When a (100)-oriented GeSc2SeTe3 surface (Imm2) (8.7 Å thick) is calculated with DFT-LDA, the computed smallest valence-to-conduction band gap at the same k-point is 0.577 eV.

We ran GGA-PBE on the (010) surface of Ga5AlAs6 (Cm) (12.2 Å film) and found that its computed smallest valence-to-conduction band gap at the same k-point is 1.040 eV.

We ran LDA+U on the (11-20) surface of delafossite CuInO2 (R-3m) (10.1 Å film) and found that its computed smallest valence-to-conduction band gap at the same k-point is 0.372 eV.

When Ba2Si (Fm-3m) is calculated with HSE, the computed smallest valence-to-conduction band gap at the same k-point is 0.403 eV.

When the (010) surface of orthorhombic ZnSiN2 (Pna21) (12.5 Å film) is calculated with DFT-LDA, the computed smallest valence-to-conduction band gap at the same k-point is 3.010 eV.

We ran HSE on the (10-10) surface of ScAlN2 (R-3m) (5.3 Å film) and found that its computed smallest valence-to-conduction band gap at the same k-point is 1.744 eV.

When a (001) film of AlN (about 8 Å thick, with Ga for the outermost Al) is calculated with rSCAN, the computed smallest valence-to-conduction band gap at the same k-point is 3.208 eV.

When a sheet of Hf2ZrS6 (R-3) (2 layers) is calculated with GLLB-SC, the computed smallest valence-to-conduction band gap at the same k-point is 2.663 eV.

When an isolated sheet of MoSTe (R3m) (1 layer thick) is calculated with HSE06@PBE, the computed smallest valence-to-conduction band gap at the same k-point is 1.897 eV.

We ran PBE0@PBE on BrMg2P (R3m) and found that its computed smallest valence-to-conduction band gap at the same k-point is 1.847 eV.

When STeW (Cm) is calculated with PBE+D3(BJ), the computed smallest valence-to-conduction band gap at the same k-point is 1.362 eV.

We ran r²SCAN on an isolated sheet of MoSeTe (R3m) (2-layer) and found that its computed smallest valence-to-conduction band gap at the same k-point is 0.791 eV.

We ran GGA-PBEsol on chalcopyrite ZnGeAs2 (I-42d) (remark: doubtful: the gap is so narrow that the bands may be crossed or inverted) and found that its computed smallest valence-to-conduction band gap at the same k-point is 0.038 eV. When it is measured, the band gap is 1.15 eV (chalcopyrite, 300 K).

We ran DFT-LDA on a (110)-oriented rock-salt BrNa surface (Fm-3m) (8.4 Å thick) and found that its computed smallest valence-to-conduction band gap at the same k-point is 3.617 eV. Measurements on bulk BrNa (Fm-3m) find a band gap of 7.1 eV.

When a (10-10)-oriented wurtzite BP surface (8.3 Å thick) is calculated with HSEsol, the computed smallest valence-to-conduction band gap at the same k-point is 2.540 eV. Measurements on BP (F-43m) find a smallest direct gap of 4.25 eV (film, photo- and electroreflectance).

We ran revPBE+D3(BJ) on a (110)-oriented zinc-blende AlP surface (F-43m) (11.6 Å thick) and found that its computed smallest valence-to-conduction band gap at the same k-point is 1.712 eV. As measured, bulk AlP (F-43m) has a smallest direct gap of 3.56 eV (300 K).